Calculated properties

Calculations on Li₃Sb (#225) (under +3.6% shear between [110] and [001]) with optPBE-vdW yield an E(ε) − E(0) of 3.387 meV/atom and a shear stress τ of 1.705 GPa.

Calculations on Zn₄HgSSe₄ (#160) ((101̄0) in-plane biaxial strain of -1%) with HSE06 yield a calculated direct gap E_g,dir of 1.206 eV, an E(ε) − E(0) of 1.594 meV/atom and a mean in-plane stress (negative in compression) of -1.086 GPa.

Calculations on Pt₂YBa (#123) with PBEsol yield a directionally averaged resistivity–mean free path product of 15.24 10⁻¹⁶ Ω m², a product of resistivity and electron mean free path in the ab plane of 13.15 10⁻¹⁶ Ω m², an out-of-plane (c-axis) ρλ product of 22.31 10⁻¹⁶ Ω m², a VRH Poisson's ratio of 0.336, a polycrystalline P-wave velocity of 3.232 km/s and a transverse sound velocity v_t of the polycrystalline aggregate of 1.606 km/s.

Calculations on CaH₄O₂Br₂ (#12) with G0W0+BSE yield a binding energy of the first direct exciton of 1.062 eV, a first bright exciton energy E_X of 6.884 eV and a refractive index at λ = 589 nm from the Bethe–Salpeter equation of 1.614.

With LDA, we obtain for KMgPCl6 (P312) a volume of 25 Å³ per atom.

Calculations on Nb₃W₂C₅ (#187) with OFR2 yield an average DOS within approximately ±0.2 eV of the Fermi level of 0.548 states/eV per atom.

Calculations on ZrBaAs₂ (#194) with HSE06 yield an E_form of -1.3 eV atom⁻¹.

Calculations on AgIBr₆ (#225) with PBEsol (remark: without LO-TO splitting) yield a maximum zone-center phonon frequency (no LO-TO splitting) of 177 1/cm.

Calculations on MoZrN (#129) with optB88-vdW yield an E_form of -1.3 eV atom⁻¹.

Calculations on 3R-GaSe (+2% axial strain in the [11̄00] direction) with LDA yield a volume of 24 Å³ per atom. When unstrained GaSe (P63/mmc) is measured, the volume is 24.13 Å³/atom (diffraction).

With rSCAN, we obtain for Ta2W3Ni (R-3m) an average DOS within approximately ±0.2 eV of the Fermi level of 1.225 states/eV per atom.

Calculations on InB3P2Sb2 (P3m1) with r2SCAN+D3(BJ)-ATM yield an E_form of 0.2 eV atom⁻¹.